First-principles data

## rock-salt magnesium selenide [#225], +2.4% [001] uniaxial strain
r2SCAN meta-GGA results
theoretical density: 4.150 g cm⁻³
mean distance to the closest neighbouring atom: 2.718 Å
distance from magnesium to the closest atom in its first coordination shell: 2.718 Å
longest Mg–neighbour distance in the first coordination sphere: 2.797 Å
mean transverse normal strain: -0.518 %
experiment: unstrained MgSe (rock salt, Fm-3m): density 4.21 g/cm³

## Ni3Mo [#194]
DFT (PBEsol) results
remark: without LO-TO splitting
maximum zone-center phonon frequency (no LO-TO splitting): 275 cm^-1

## Ga2NP [#160]
BEEF-vdW results
volume per atom: 16 Å3/atom

## CdMgS2 [#115], under biaxial strain of -1.2% in the (001) plane
DFT (PBEsol) results
volume per atom: 23 Å3/atom

## TlRb2KCl6 [#148]
SG4 results
remark: doubtful
hole effective mass (harmonic mean over directions): 2.708 m₀

## SrAuAs [P63/mmc]
r2SCANh results
calculated VBM–CBM gap: 0.2 eV

## BiSbOS2 [#129], under biaxial strain of +3% in the (001) plane
rVV10 results
calculated VBM–CBM gap: 0.4 eV

## K2RbNaOI2 [#107]
HSE06 hybrid DFT results
calculated minimum direct energy gap: 2.480 eV

## AlB2-type calcium disilicide, under 2.5 GPa
DFT (PBEsol) results
softest optical mode frequency at q = 0 (negative if unstable): 64.13 cm^-1

## InAlBa2O5 [#42]
PBEsol+D3(BJ) results
remark: doubtful: it includes the strain energy of another functional's geometry
enthalpy of mixing ΔH_mix from the I-42m end members Ba2In2O5 and Ba2Al2O5: -11.81 meV per atom

## SnGe13 [I-4m2]
PET-OMat-S (machine-learned potential) results
softest optical mode frequency at q = 0 (negative if unstable): 41.72 cm^-1
mean phonon thermal conductivity κ_ph at a temperature of 300 K: 22.25 W/m·K
lattice thermal conductivity perpendicular to the c axis at 300 K: 26.14 W/m·K
average κ_L at 300 K (isotopically pure): 24.12 W/m·K

## GaAgMgSe2S [#1]
DFT (PBEsol) results
average electron effective mass: 0.12 m₀

## HgAu2GeTe4 [#121], ε = +1% along [100], all other strain components zero
DFT (PBEsol) results
calculated VBM–CBM gap: 0.0 eV

## ZrSc2MgO [#123]
r2SCAN meta-GGA results
near-Fermi-level density of states (DOS, window half-width ≈ 0.4 eV): 0.616 states/eV per atom

## InScY2N4 [#65], ε = -3% along [010], all other strain components zero
TASK results
calculated minimum direct energy gap: 1.669 eV

## Ba2HFCl2 [P-4m2]
PET-MAD-S 1.6+D3(BJ) (machine-learned potential) results
E_form: -2.8 eV per atom

## FeTi4 [#87], under biaxial strain of +1.6% in the (001) plane
HSE06 hybrid DFT results
near-Fermi-level density of states (DOS, window half-width ≈ 0.2 eV): 0.856 states/eV per atom
ΔE vs. the undeformed cell: 7.590 meV per atom
mean in-plane stress (negative in compression): 4.817 GPa

## Na2CsAs [#225]
PBE0 results
calculated minimum direct energy gap: 1.802 eV

## Ag2ZnSnS4 [I-42m], +1.5% biaxial strain in the (001) plane
CAM-B3LYP results
softest optical mode frequency at q = 0 (negative if unstable): 55.75 cm^-1

## scheelite-type SrMoO4 [I41/a]
r2SCAN+D3(BJ)-ATM results
highest Γ-point phonon frequency of the simulation cell: 904.9 cm^-1

## rutile tantalum(IV) oxide
PET-OMAD-S (machine-learned potential) results
volume per atom: 12 Å3/atom
experiment: TaO2 (I41/a): volume 11.31 Å³/atom (diffraction)

## Al2In3P5 [#119]
r2SCAN+D4 results
average electron effective mass: 0.25 m₀

## Heusler SnPd2Hf [#225], under biaxial strain of -0.8% in the (001) plane
r2SCAN meta-GGA results
softest optical mode frequency at q = 0 (negative if unstable): 88.75 cm^-1

## Sn2CSi5 [P-42m]
DFT (PBEsol) results
softest optical mode frequency at q = 0 (negative if unstable): 39.32 cm^-1